First-principles data

| compound | space group | system | expt. | functional | remark | result |
|---|---|---|---|---|---|---|
| KNaB2O4 | R-3 | - | - | DFT (r2SCAN) | - | density 2.44 g/cm³; energy above competing phases 20 meV/atom; cohesive energy 5.64 eV/atom |
| cubic GaTlCs$_{2}$F$_{6}$ | Fm-3m, no. 225 | - | - | DFT (r2SCAN) | - | magnetic moment 0.00 μB/atom |
| Sc2IrPd | Fm-3m | - | - | phonons alone in r2SCAN, at 300 K | - | mean free path of electrons at 300 K in r2SCAN 16.9 nm |
| FeAsS | P21/c | temperature: 300, grain: 50 | - | Boltzmann equation in PET-MAD (on a structure that the potential relaxed and DFT didn't) | - | mean lattice thermal conductivity at 300 K by the Boltzmann equation in a learned potential 30.00 W/(m K); lattice thermal conductivity in its best direction at 300 K by the Boltzmann equation in a learned potential 31.50 W/(m K); lattice thermal conductivity in its worst direction at 300 K by the Boltzmann equation in a learned potential 28 W/(m K); ratio of the best direction's lattice thermal conductivity to the worst's at 300 K by the Boltzmann equation in a learned potential 1.12; mean lattice thermal conductivity with one isotope of each element at 300 K by the Boltzmann equation in a learned potential 30.40 W/(m K); mean width of the phonons, as a share of their frequency, at 300 K by the Boltzmann equation in a learned potential 0.3 % |
| trigonal GaInSeS | P-3m1, no. 164 | - | - | r2SCAN with independent particles and rev-vdW-DF2's gap, where absorption reaches 1 per μm | - | photon energy at which absorption reaches 1 per μm 1.16 eV |
| tetragonal Sn$_{2}$PbBa | P4/mmm, no. 123 | - | - | DFT (r2SCAN) | - | share of sunlight that a flat surface absorbs 21 %; plasmonic quality −ε1/ε2 at 532 nm 1.50; reflectance at 532 nm 78 %; transmittance of daylight through a film 10 nm thick 22 %; contrast of the reflectance between polarisations at 532 nm 1 points |
| monoclinic GaRbSe$_{2}$ | C2/c, no. 15 | - | - | DFT (r2SCAN) | - | formation energy -1.12 eV/atom |
| trigonal Al$_{5}$AsO$_{9}$ | P-3, no. 147 | - | - | the Bethe-Salpeter equation (on r2SCAN's bands, from G0W0's gap) | - | theoretical photon energy of the first bright exciton (counted from G0W0's gap) 6.17 eV |
| Ca2SnO4 | Pbam | gap: HSE06, wavelength: 589, thickness: 500 | - | r2SCAN with independent particles and HSE06's gap, at 589 nm | - | refractive index at 589 nm, if that lies below the direct gap 1.90; birefringence at 589 nm, if that lies below the direct gap 0.035 |
| tetragonal zinc diiodide | I-42d, no. 122 | start: r²SCAN | ZnI2 (I41/acd): band gap = 4.75 eV | GW (G0W0 from r2SCAN) | - | theoretical band gap 4.75 eV |
| tetragonal Ta$_{3}$Sn$_{2}$InO$_{10}$ | P4/mmm, no. 123 | - | - | DD-r2SCANH with spin-orbit coupling | - | excess of the least direct gap over the band gap by DD-r2SCANH 1.01 eV |
| trigonal ScCuSe$_{2}$ | P3m1, no. 156 | - | - | DFT (r2SCAN) | - | volume 20.9 Å³/atom |
| rhombohedral Ni$_{7}$Ca$_{3}$B$_{2}$ | R-3m, no. 166 | - | - | DFT (r2SCAN) | - | share of sunlight that a flat surface absorbs 40 %; plasmonic quality −ε1/ε2 at 633 nm 0.39; reflectance at 633 nm 58 %; transmittance of daylight through a film 10 nm thick 32 %; contrast of the reflectance between polarisations at 633 nm 4 points |
| trigonal CdMgLi | P3m1, no. 156 | - | - | DFT (r2SCAN) | - | share of sunlight that a flat surface absorbs 28 %; plasmonic quality −ε1/ε2 at 300 nm 2.70; reflectance at 300 nm 80 %; transmittance of daylight through a film 10 nm thick 18 %; contrast of the reflectance between polarisations at 300 nm 7 points; ratio of the second-greatest to the greatest of the three principal plasma energies 0.85 |
| orthorhombic PtPbO₃ | Cmcm | temperature: 300 | - | Boltzmann equation in PET-MAD, on a structure that the potential relaxed and DFT didn't | - | share of the lattice thermal conductivity that is tunnelling between modes at 300 K by the Boltzmann equation in a learned potential 1 %; share of the heat-carrying phonons' scattering that is by four-phonon collisions at 300 K by the Boltzmann equation in a learned potential 7 %; free path beyond which half of the heat is carried at 300 K by the Boltzmann equation in a learned potential 35.5 nm |
| hexagonal Al$_{3}$Ga$_{2}$AuMg$_{3}$ | P-62m, no. 189 | - | - | DFT (r2SCAN) | - | width of the hyperbolic range of photon energy 0.00 eV; chroma C* 3; lightness L* 85; redness a* 3; yellowness b* 0.00; least plasma energy over polarisations 5.77 eV |
| orthorhombic rubidium tetraselenotungstate | Pnma, no. 62 | - | - | r2SCAN+rVV10 | - | formation energy -0.98 eV/atom |
| trigonal potassium fluorogermanate | - | - | - | hybrid DFT (HSE06) | - | theoretical band gap 8.74 eV |
| cubic FeWSi | F-43m, no. 216 | - | - | DFT (r2SCAN) | - | volume 13.9 Å³/atom |
| orthorhombic PtLa$_{3}$ | Pnma, no. 62 | - | - | DFT (r2SCAN) | - | magnetic moment 0.00 μB/atom |
| orthorhombic SnZrO$_{4}$ | Pnc2, no. 30 | - | - | DFT (r2SCAN) | - | volume 12.2 Å³/atom |
| Ca2MgNi3N3 | P42/mmc | - | - | DFT-PBEsol | - | volume 13.4 Å³/atom |
| CaLaH4F | R3m | - | - | DFT (r2SCAN) | - | theoretical least direct gap 2.70 eV |
| antifluorite sodium selenide | - | - | - | hybrid DFT (HSE06) | - | magnetic moment 0.00 μB/atom |
| MoCuBeB2 | I-4m2 | - | - | DFT (r2SCAN) | - | formation energy -0.19 eV/atom |
| Li7Mg4Cu7Sb2 | P-3m1 | - | - | DFT (r2SCAN) | - | volume 16.3 Å³/atom |
| tetragonal ordered VGa$_{0.5}$Al$_{2.5}$ | P4/mmm, no. 123 | - | - | DFT (r2SCAN) | - | theoretical band gap 0.00 eV |
| orthorhombic CoMnAs | Pnma, no. 62 | - | - | DFT (r2SCAN) | - | formation energy -0.29 eV/atom |
| monoclinic LiSr$_{2}$BeB$_{3}$O$_{8}$ | P2$_{1}$/c, no. 14 | - | - | DFT (r2SCAN) | - | theoretical band gap 5.43 eV |
| monoclinic CdK$_{2}$SiTe$_{4}$ | C2, no. 5 | - | - | hybrid DFT (HSE06) | - | theoretical band gap 2.35 eV |
| trigonal BeCaAsI | P-3m1, no. 164 | - | - | DFT (r2SCAN) | - | hole mass in the heaviest direction 21.91 mₑ; holes' distance to the next band at their edge 0.00 eV; electrons' least distance to the next band, among the states near their edge 0.47 eV; holes' least distance to the next band, among the states near their edge 0.00 eV; mean hole mass within the layers in r2SCAN 0.47 mₑ |
| rhombohedral potassium hexafluoroarsenate | - | - | highest zone-centre phonon = 703 cm⁻¹ (powder, infrared absorption) | DFT (r2SCAN) | without LO-TO splitting | highest zone-center phonon 671 cm-1 |